DFT results

r2SCAN+rVV10 run on rhombohedral BeInAsTe [R3m] finished: shear modulus = 32 GPa, Young's modulus = 81 GPa
r2SCAN meta-GGA run on hexagonal ReIr [P-6m2] finished: net moment = 0.00 μB per atom
r2SCAN meta-GGA run on hexagonal W₂PN [P-6m2], (0001) surface finished: work function = 5.48 eV
r2SCAN meta-GGA run on monoclinic LiBa₂Mg₂Ga₅N₈ [P2/m] finished: volume = 13.0 Å³ per atom
r2SCAN+rVV10 run on orthorhombic SF₄ [Fdd2] finished: density = 2.48 g/cm³, energy above competing phases = 57 meV/atom, cohesive energy = 3.05 eV/atom
r2SCAN meta-GGA run on orthorhombic CoO₂ [Pnnm], (2 1 0) surface finished: surface energy = 1.53 J/m²
vdW-DF-cx run on ThTeSe2 [Pm] finished: density = 7.12 g/cm³, energy above competing phases = 79 meV/atom
r2SCAN meta-GGA run on trigonal CaHf₄TiCo₄PtSb₆ [P3m1] finished: shear modulus = 67 GPa, Young's modulus = 169 GPa
r2SCAN+rVV10 run on monoclinic Cu₂ZnSnTe₂Se₂ [C2], (1 1 -1) surface finished: surface energy = 0.54 J/m²
r2SCAN meta-GGA run on tetragonal W₂Tc₅Ge₂ [I4/mmm] finished: resistivity at 300 K of a square wire 8 nm wide in r2SCAN = 32.6 μΩ cm
r2SCAN+rVV10 run on orthorhombic AgInS₂ finished: shear modulus = 14 GPa, Young's modulus = 38 GPa
GW (G0W0 from r2SCAN) run on orthorhombic InGeSiP [Pmn2₁], start: r²SCAN finished: computed band gap = 1.48 eV
r2SCAN+rVV10 run on ZnIn22SnO32 [R3m], (02-21) surface finished: surface energy = 0.68 J/m²
HSE06 hybrid DFT run on Sr2H2O [P-3m1] finished: volume = 16.4 Å³ per atom
r2SCAN meta-GGA run on TiVTc2 [P4/mmm] finished: London penetration depth without defects in r2SCAN, with any correction for spin-orbit coupling = 38 nm, coherence length without defects in r2SCAN, with any correction for spin-orbit coupling = 926 nm, product of λ and the phonons' mean square energy in r2SCAN, with any correction for spin-orbit coupling = 294 meV², logarithmic mean energy of the phonons that couple = 24.7 meV
DFT (PBEsol) run on tetragonal MgPdAs [I4/mmm] finished: computed band gap = 0.00 eV
DFT (PBEsol) run on LiMgGa10O16 [C2221], wavelength: 633, thickness: 10 finished: least plasma energy over polarisations = 2.49 eV, ratio of the second-greatest to the greatest of the three principal plasma energies = 0.94, width of the clear window above the lowest plasmon = 3.53 eV, reflectance at 633 nm = 4 %, plasmonic quality −ε1/ε2 at 633 nm = 0.00, lightness L* = 30
r2SCAN meta-GGA run on Ta3Os [Pm-3n], (310) surface finished: work function = 4.22 eV
r2SCAN, for the best-conducting or the mean polarisation run on cubic CuIn₈O₈ [Fm-3m] finished: photon energy at which transitions between bands give an ε2 of 1 for the best-conducting or the mean polarisation = 0.43 eV
r2SCAN meta-GGA run on monoclinic NiV₂O₆ [C2/m] finished: volume = 11.1 Å³ per atom [observed: NiV2O6 (P-1): volume 10.88 Å³/atom (diffraction)]
r2SCAN+rVV10 run on rhombohedral GeAs₄ [R-3m], (01-12) surface (remark: perhaps lowered by a distortion) finished: surface energy = 0.44 J/m²
r2SCAN meta-GGA run on tetragonal La₃Ti₂Ge₂Si₂N₁₁ [P4₂bc] finished: energy above competing phases = 12 meV/atom
r2SCAN meta-GGA run on monoclinic GePo₇O₁₆ [C2/c] finished: bulk modulus = 57 GPa
r2SCAN+U+rVV10 run on tetragonal MoF₄ [I4/mmm] finished: bulk modulus = 67 GPa